formula	space group	system	theory	remark	result	experiment
Bi3InSn2Se8	C2/m	(20-1) surface	r2SCAN+rVV10	-	surface energy γ 0.4 J/m2	-
copper zinc silicon selenide	Pmn2$_1$	-	r²SCAN	-	crystallographic density D$_x$ 5.28 g/cc; formation energy with respect to competing phases 2 meV/atom; E$_{coh}$ 3.50 eV/atom	density = 5.22 g/cm³ (orthorhombic, experimental density)
Sm$_2$MgS$_4$	Fd-3m	-	r²SCAN	-	cell volume per atom 26 A^3/atom	-
CaFeSi$_2$O$_6$ hedenbergite	-	-	HSE06	-	highest magnetic moment on any atom 3.49 μB; magnetisation μ$_{0M}$ 0.00 T; FM stabilisation energy against the most favourable competing order -2 meV per magnetic atom	-
Ga$_{24}$RuB$_7$N$_{32}$	P1	-	r²SCAN	-	cell volume per atom 10 A^3/atom	-
Ca5Nb4O15	P-3c1	-	r²SCAN	-	cell volume per atom 13 A^3/atom	-
Ir$_2$VTe$_2$	Pbam	-	r2SCAN+rVV10	-	heat of formation -0.3 eV/atom	-
YZr$_4$N$_4$	I4/m	(110) face	r2SCAN+rVV10	-	surface energy γ 2.2 J/m2	-
BaPbF6	R-3m	-	HSE06	-	cell volume per atom 16 A^3/atom	volume = 15.08 Å³/atom (diffraction)
thallium(I) sulfide	P-3m1	-	r2SCAN+rVV10	-	cell volume per atom 30 A^3/atom	volume = 28.71 Å³/atom (diffraction)
Nb$_3$Tc$_2$	P4/mmm	-	r²SCAN	-	incompressibility 233 GPa	-
niobium	Pm-3m	no spin	r²SCAN	-	heat of formation 0.1 eV/atom	-
AgCr$_3$O$_8$	C2/m	start: r²SCAN	spin-polarised G0W0 from r2SCAN	-	G0W0 quasiparticle energy of the lowest unoccupied d level measured from E$_C$ (r2SCAN start) 0.00 eV	-
Mg$_3$Te$_2$Se	Cc	interstitial chlorine	r2SCAN+rVV10	with the framework broken	interstitial chlorine binding energy 0.15 eV	-
Na$_2$Au$_3$Zn	R-3m	-	r2SCAN+rVV10	-	incompressibility 79 GPa	-
ZrGeSi	Cmcm	-	r²SCAN	-	specific surface energy of the easiest face in its most favourable termination 1.10 J/m2; work function Φ for the most stable facet and termination 4.73 eV	-